First-principles data

crystal; symmetry; functional; result; lab value
TlSc3S5; P21/m; DFT (r2SCAN); "computed least direct gap 1.88 eV; computed band gap with spin-orbit coupling 1.78 eV"; -
trigonal Al2Ga4O9; P-3c1, trigonal; hybrid DFT (HSE06); "computed least direct gap 5.73 eV; computed band gap with spin-orbit coupling 5.58 eV; density 5.72 g/cm³; energy above competing phases 27 meV/atom"; -
rhombohedral Mg4N2S; R-3m, rhombohedral; hybrid DFT (HSE06); computed least direct gap 1.66 eV; -
forsterite (Mg2SiO4); Pnma; hybrid DFT (HSE06); computed least direct gap 6.70 eV; band gap = 8.8 eV (forsterite, olivine, approximate)
tetragonal Al3MgN5Sn; I-4, tetragonal; hybrid DFT (HSE06); computed least direct gap 3.41 eV; -
scheelite LaNbO4; -; hybrid DFT (HSE06); computed least direct gap 5.85 eV; LaNbO4 (monoclinic fergusonite, C2/c): band gap = 4.35 eV (powder, UV-vis diffuse reflectance)
BaAc2Te4; I-42d; hybrid DFT (HSE06); "computed least direct gap 2.22 eV; computed band gap with spin-orbit coupling 1.86 eV"; -
tetragonal F6MgZn2; P42/mnm, tetragonal; hybrid DFT (HSE06); computed least direct gap 7.36 eV; -
orthorhombic CCuKO3; Cmce, orthorhombic; hybrid DFT (HSE06); computed least direct gap 4.00 eV; -
hexagonal Ba5MgMo2O15Sc2; P63/mmc, hexagonal; hybrid DFT (HSE06); "computed least direct gap 3.08 eV; density 5.94 g/cm³; energy above competing phases 41 meV/atom"; -
rhombohedral NbO12P3Ti; R3c, rhombohedral; hybrid DFT (HSE06); "computed least direct gap 4.67 eV; computed band gap with spin-orbit coupling 4.62 eV; density 3.00 g/cm³; energy above competing phases -14 meV/atom"; -
trigonal B2S4W; P3m1, trigonal; hybrid DFT (HSE06); "computed least direct gap 2.67 eV; computed band gap with spin-orbit coupling 1.96 eV"; -